DFT results

Formula & Symmetry & System & Method & Result & experimental value \\
\hline
PtSiCSn & No. 156 & at a pressure of 12 GPa & r²SCAN+SOC & density of states N(E) averaged over approximately E_F ± 0.2 eV 0.247 states/eV per atom & - \\
NiCoB2 & I-4m2 & - & DFT (PBE) & density of states N(E) averaged over approximately E_F ± 0.2 eV 0.324 states/eV per atom & - \\
RuNbN₂ & No. 123 & at a pressure of 6 GPa & DFT (PBE) & density of states N(E) averaged over approximately E_F ± 0.2 eV 0.514 states/eV per atom; average Fermi velocity 4.094 10⁵ m/s & - \\
VHfS₄ & No. 10 & - & DFT-LDA & density of states N(E) averaged over approximately E_F ± 0.2 eV 0.588 states/eV per atom; spin polarisation near the Fermi level 50.95 %; maximum local spin moment 0.770 μ_B & - \\
WMo₅ & No. 10 & ε_[100] = -1.5%, uniaxial & DFT (PBEsol) & density of states N(E) averaged over approximately E_F ± 0.2 eV 0.591 states/eV per atom; uniaxial tensile stress (negative in compression) -4.643 GPa & - \\
Ba₃Zr₃Sn₂C₂ & No. 115 & - & RPBE & density of states N(E) averaged over approximately E_F ± 0.2 eV 0.728 states/eV per atom & - \\
RuIrNi & No. 107 & in the RuCoNi lattice & LAK & density of states N(E) averaged over approximately E_F ± 0.2 eV 1.010 states/eV per atom; average Fermi velocity 4.725 10⁵ m/s & - \\
C1b MnPtSb & - & - & DFT-LDA & density of states N(E) averaged over approximately E_F ± 0.2 eV 0.248 states/eV per atom; average Fermi velocity 8.014 10⁵ m/s; spin polarisation near the Fermi level 98.46 %; maximum local spin moment 3.678 μ_B & ordered moment 4.02 μB (for Mn, the spin part alone, by x-ray magnetic circular dichroism) \\